Calculated properties

According to LDA, Lu2O8PV (I-4m2) has a volume of 12 Å^3/atom.
At the PBEsol level, C3Ta2Zr (P-3m1) shows an electron-phonon resistivity at 300 K of 17 μΩ·cm.
According to PBEsol, 2H-AlAuO2 (P63/mmc) has a volume of 11 Å^3/atom.
According to PET-MAD-S 1.6 (machine-learned potential), AlC2Ta (R-3m) has a volume of 10 Å^3/atom.
According to PBEsol, Ca2O3Pd (Immm) has a volume of 13 Å^3/atom.
According to PBEsol, AlCoHfRh (P4mm) (on the lattice of TiRhCoAl) (remark: doubtful) has a λ_e-ph of 0.378.
At the PBEsol level, BGaPSb (P3m1) (+3% biaxial strain in the (0001) plane) (remark: without LO-TO splitting) shows a maximum zone-center phonon frequency (no LO-TO splitting) of 651 cm-1.
According to MACE-MPA-0 (machine-learned potential), Ti2CGe MAX phase (P63/mmc) (+3% biaxial strain in the (0001) plane) has a strain energy of 22.19 meV per atom and a mean in-plane stress σ_∥ (positive = tensile) of 8.319 GPa.
As measured, LuVO4 (I41/amd) has a volume of 12.80 Å³/atom (298 K, diffraction). At the PET-OMAD-S (machine-learned potential) level, zircon-type LuVO4 (I41/amd) shows a volume of 13 Å^3/atom.
At the LDA level, AgSn (P-3m1) (on the lattice of AgAl) (remark: without LO-TO splitting) shows a maximum zone-center phonon frequency (no LO-TO splitting) of 270 cm-1.
According to PBEsol, CuPt-ordered AlAs2Ga has a lattice parameter a of 4.008 Å, a c-axis lattice parameter of 19.63 Å, a ρ_calc of 4.496 g/cm³ and a mean nearest-neighbour (NN) spacing of 2.454 Å.
At the PET-OMat-S (machine-learned potential) level, Al5CuMoW (P4/mmm) shows a minimum optical phonon frequency ω_min at the Γ point (imaginary modes negative) of 92.37 cm-1.
According to PBEsol, rock-salt PbTe (Fm-3m) (+2.25% biaxial strain in the (001) plane, other dimensions held) has a strain energy of 12.56 meV per atom and a mean in-plane stress σ_∥ (positive = tensile) of 2.516 GPa.
At the PET-OMAD-S (machine-learned potential) level, KO2Sc (R-3m) (remark: without LO-TO splitting) shows a maximum zone-center phonon frequency (no LO-TO splitting) of 514 cm-1.
According to PET-OMAD-S (machine-learned potential), CsCl-type CdLa (remark: without LO-TO splitting) has a maximum zone-center phonon frequency (no LO-TO splitting) of 99 cm-1.
Experiment gives unstrained InP (sphalerite, F-43m) a band gap of 1.35 eV (at Γ). According to HSE06@PBE, InP (+1% biaxial strain in the (111) plane) has a theoretical E_g (direct) of 1.171 eV.
According to PBEsol, hcp Mg (P63/mmc) has a c-axis resistivity–mean free path product of 8.524 10⁻¹⁶ Ω m².
At the SevenNet-0 (machine-learned potential) level, AsCHfZr (P4/mmm) (remark: without LO-TO splitting) shows a maximum zone-center phonon frequency (no LO-TO splitting) of 294 cm-1.
Experimentally, SeZn (F-43m) has a thermal conductivity of 18 W/(m K) (polycrystal, CVD). At the PET-OMat-S (machine-learned potential) level, SeZn shows an average lattice thermal conductivity at 300 K of 15.65 W/(m·K) and a directionally averaged lattice thermal conductivity at 300 K without isotope scattering of 16.47 W/(m·K).
When Au2Na (Fd-3m) is measured, the volume is 20.16 Å³/atom (diffraction). According to SevenNet-0 (machine-learned potential), C15 Au2Na has a volume of 21 Å^3/atom.
According to PET-OMat-S (machine-learned potential), Mo3N4Nb (P4/mmm) has an enthalpy of formation of -0.3 eV per atom.
According to GFN1-xTB (tight binding), GaIn2N3 (P-3m1) (+2% biaxial strain in the (0001) plane) has a volume of 13 Å^3/atom.
Experimentally, CaSe (NaCl type, Fm-3m) at ambient pressure has a smallest direct gap of 4.9 eV (single crystal, 2 K, direct gap at X point). At the GW (G0W0 from PBE) level, rock-salt CaSe (at 1 GPa) shows a theoretical E_g (direct) of 4.608 eV.
Experimentally, Bi2CaMg2 (P-3m1) at ambient pressure has a volume of 29.76 Å³/atom (diffraction). According to PBEsol, Bi2CaMg2 (P-3m1) (at 1 GPa) has a volume of 29 Å^3/atom.